* Ge2S3Se, 2D sheet, on the lattice of Sn2S3Se: HSEsol (remark: doubtful) E_vac − E_VBM 6.98 eV
* cubic tungsten(VI) sulfide (Pm-3m): PET-OMAD-S (machine-learned potential) (remark: without LO-TO splitting) highest-frequency Γ mode without LO–TO splitting 392 cm^-1
* trigonal InAlAsSb (P3m1), +1.5% biaxial strain in the (10-10) plane, other dimensions held: DFT-LDA min. optical phonon freq. at Γ (imag. as negative) 46.28 cm^-1
* monoclinic GaAlSb2 (Cm): PET-OMat-S+D3(BJ) (machine-learned potential) (remark: without LO-TO splitting) highest-frequency Γ mode without LO–TO splitting 327 cm^-1
* tetragonal arsenic(V) fluoride (I4/m), +0.8% biaxial strain in the (001) plane: PBE+D3(BJ) (remark: doubtful) atomic volume 13.9 Å3/atom; vs observed: unstrained AsF5 (P63/mmc): volume = 15.42 Å³/atom (diffraction)
* double perovskite ScPb2SbO6: DFT-LDA (remark: doubtful) directionally averaged hole effective mass (harmonic mean) 1.558 m_0
* trigonal Te (P3121), -1% biaxial strain in the (0001) plane: PET-MAD-S 1.6 (machine-learned potential) (remark: without LO-TO splitting) highest-frequency Γ mode without LO–TO splitting 137 cm^-1; vs observed: unstrained Te (trigonal, P3121): highest zone-centre phonon = 140 cm⁻¹ (300 K, Raman scattering)
* Li3La (Pm-3m): WC density of states N(E) averaged over approximately EF ± 0.2 eV 1.634 states/eV per atom, ⟨vF⟩ 1.278 10⁵ m/s
* hexagonal LaAg2 (P6/mmm), on the lattice of LaCu2: DFT (PBE) calculated bandgap energy 0.00 eV
* trigonal Co2NiGe6 (P-3m1): DFT (PBE) (remark: doubtful: it includes the strain energy of another functional's geometry) enthalpy of formation -0.11 eV atom⁻¹
* LaYGeI2, 2D sheet, +0.75% biaxial strain in its plane: LDA (VWN) directionally averaged hole effective mass (harmonic mean) 0.495 m_0
* OsSi (P63/mmc), started as NiAs type: PET-OMAD-S (machine-learned potential) energy difference ΔE with respect to the P213 phase 355.5 meV/atom
* hexagonal V2SbTe (P-6m2), on the lattice of Cr2SbTe: r2SCAN meta-GGA density of states N(E) averaged over approximately EF ± 0.2 eV 0.607 states/eV per atom, ⟨vF⟩ 3.115 10⁵ m/s, near-EF spin polarization 55.15 %, maximum atom-resolved spin moment 2.095 μB
* NaLiAu2Ge2 (Imm2), +1.6% biaxial strain in the (100) plane: r2SCAN meta-GGA atomic volume 19.2 Å3/atom
* Sn7Si9 (R3m), -1.5% biaxial strain in the (0001) plane: GFN1-xTB (tight binding) atomic volume 26.0 Å3/atom
* SnBrI, 2D sheet: DFT (PBEsol) min. optical phonon freq. at Γ (imag. as negative) 66.27 cm^-1
* trigonal TaSiGe2 (P3m1): DFT (PBE) atomic volume 23.3 Å3/atom
* tetragonal Pt6GaAl (P4/mmm), at 1.5 GPa: DFT (PBE) density of states N(E) averaged over approximately EF ± 0.2 eV 0.624 states/eV per atom
* tetragonal Rb3TaO8 (I-42m): HSE06@PBE calculated bandgap energy 5.47 eV
* omeiite (OsAs2): WC atomic volume 17.2 Å3/atom; vs observed: volume = 16.82 Å³/atom (diffraction)
* orthorhombic germanium(II) selenide, -1.5% uniaxial strain along [001]: r2SCAN+rVV10 strain averaged over the two transverse directions 0.412 %
* lead monosulfide, 2D sheet: DFT (PBE) calculated bandgap energy 1.65 eV
* Cu3Ag3Sn2 (Pmm2), +2% biaxial strain in the (001) plane: DFT-LDA density of states N(E) averaged over approximately EF ± 0.2 eV 0.258 states/eV per atom
* trigonal W2Se3Te (P-3m1), P-3m1 order with 20% unlike pairs: PET-OMat-S+D3(BJ) (machine-learned potential) atomic volume 21.0 Å3/atom